Simulation summary

Within LDA, tetragonal Cu8Te6Zn15 (#115) is found to have a V/N of 18 A^3/atom.
Within r²SCAN, Na5As2H (Amm2) is found to have a ΔEf of -0.4 eV/atom.
Within r2SCAN, from the Fermi surface, BaLaNi3As3O (P4/nmm) is found to have an average plasma frequency of 4.01 eV.
Within r²SCAN, tetragonal AuSi3Sr (#107) is found to have a bulk modulus of 90 GPa.
Within GGA-PBEsol, rhombohedral Ga2Te3Tl2 (#166) is found to have a V/N of 32 A^3/atom.
hexagonal BeLa2Si3 (#187) was studied in r²SCAN, where its ΔEf equals -0.7 eV/atom.
alpha-GeS was studied in r2SCAN+rVV10, where its V/N equals 21 A^3/atom. In the lab, it shows a volume of 20.48 Å³/atom (diffraction).
trigonal BeS4Sc2 (#164) was studied in r²SCAN, where its ΔEf equals -1.8 eV/atom.
Within GGA-PBE, cubic BiOSr3 (#221) is found to have a magnetization M of 0.0 Bohr magnetons per atom.
monoclinic KLiO4Se (#9) was studied in r²SCAN, where its ΔEf equals -1.6 eV/atom.
triclinic Cl4NbO2Ta (#2) was studied in r2SCAN+rVV10, where its magnetization M equals 0.0 Bohr magnetons per atom.
monoclinic CuMoO6V (#8) was studied in r2SCAN+rVV10, where its theoretical density equals 5.03 g/cm^3, its formation energy ΔEcp relative to the most competing phases equals 1 meV per atom and its cohesive energy equals 5.59 eV/atom.